compound; space group; case; theory; remark; result; measured
Ca2YFe2N5; Immm; -; r2SCAN; -; enthalpy of formation -0.75 eV atom⁻¹; -
InAl5Se8; C2; -; HSEsol; -; cell volume per atom 25.2 A^3/atom; -
MgBe2O3; Cc; -; HSE06; -; magnetization M 0.00 μB per atom; -
BaSr2TiS5; I4/mcm; -; r²SCAN+rVV10; -; cell volume per atom 25.1 A^3/atom; -
CsFeVSe4; I-4; double counting: following, kelvin: 600; PBEsol+DMFT at 600 K; -; relative spectral weight of the magnetic ions at the poorer edge of that gap 16 %; -
CsTcO(OH)F2; Pnma; -; r2SCAN; -; "mass density 5.03 g cm⁻³; energy above the lowest-energy combination of other phases 0 meV/atom; E_coh 4.50 eV atom⁻¹"; -
SmBi3O4Cl4; Pmm2; -; HSE06; 4f levels left out; calculated smallest direct gap 3.79 eV; -
sodium ferrite; I-42d; element: Na, temperature: 800, vacancies: 2; PET-OMat, by classical dynamics; -; "log₁₀ Dtr of Na (or upper bound) at 800 K for a vacancy fraction of 2% on its sublattice (universal-potential MD) -6.03 cm²/s; log σ_ion (or upper bound) for Na from uMLIP MD at T = 800 K and 2% Na-site vacancy concentration -1.16 S/cm; activation energy for Na diffusion with 2% Na vacancies from MD with a universal potential 0.24 eV"; -
NiIr4; I4/mmm; -; r2SCAN; -; magnetization M 0.00 μB per atom; -
Ti6O11; Pm; -; r²SCAN+U; -; "mass density 3.80 g cm⁻³; energy above the lowest-energy combination of other phases 75 meV/atom; DOS at EF 0.07 per eV per atom"; -
Bi2OS2; P4/nmm; -; optB86b-vdW; -; cell volume per atom 21.9 A^3/atom; -
dysprosium tantalate; C2/c; -; HSE06; -; cell volume per atom 12.2 A^3/atom; DyTaO4 (P2/c): volume = 12.36 Å³/atom (diffraction)
Sr2Ni2O5; Pbam; -; r2SCAN; -; "maximum magnetic moment on an individual atom 0.84 μB; magnetization 0.00 T; spin polarization ratio at the Fermi energy (absolute value) 0.0 %; FM stabilisation energy against the most favourable competing order -8 meV per magnetic atom"; -
vanadium monoxide; Fm-3m; -; PBE+U; -; cell volume per atom 10.4 A^3/atom; volume = 8.74 Å³/atom (diffraction)
Th3Ni3Sb4; I-43d; -; r²SCAN+rVV10; -; enthalpy of formation -1.01 eV atom⁻¹; -
molybdenum trichloride; P6_3/mcm; -; r²SCAN+rVV10; -; "mass density 3.26 g cm⁻³; E_coh 3.65 eV atom⁻¹"; MoCl3 (α, C2/m): density = 3.74 g/cm³
Ba2ScTaS6; P-3m1; -; HSE06; -; calculated bandgap 0.59 eV; -
layered perovskite distrontium ruthenate; -; -; r2SCAN; -; "mass density 5.88 g cm⁻³; energy above the lowest-energy combination of other phases -11 meV/atom; E_coh 5.39 eV atom⁻¹; DOS at EF 0.22 per eV per atom"; density = 5.911 g/cm³ (K2NiF4 type)
Cr3Ir4O14; P4_2/mnm; -; a learned potential, quasi-harmonic to first order, on a structure that the potential relaxed and DFT didn't; -; coefficient of linear thermal expansion parallel to c at 300 K (machine learning force field) 2.4 ×10⁻⁶ K⁻¹; -
TaCoGe; F-43m; -; PBE; -; "mass density 11.16 g cm⁻³; E_coh 6.12 eV atom⁻¹"; -
BaHgSn; P6_3/mmc; -; the RPA on formation and cohesion (on PBEsol's orbitals); from white Sn; RPA formation energy -0.68 eV atom⁻¹; -
NaBe2(BO3)F2; R32; -; r²SCAN+rVV10; -; bulk elastic modulus 59 GPa; -
CsCuF3; C2/c; -; HSE06; -; "maximum magnetic moment on an individual atom 0.80 μB; magnetization 0.12 T; FM stabilisation energy against the most favourable competing order 0.0 meV per magnetic atom"; -
RbBaLuF6; P-6; -; PBEsol; -; cell volume per atom 15.0 A^3/atom; -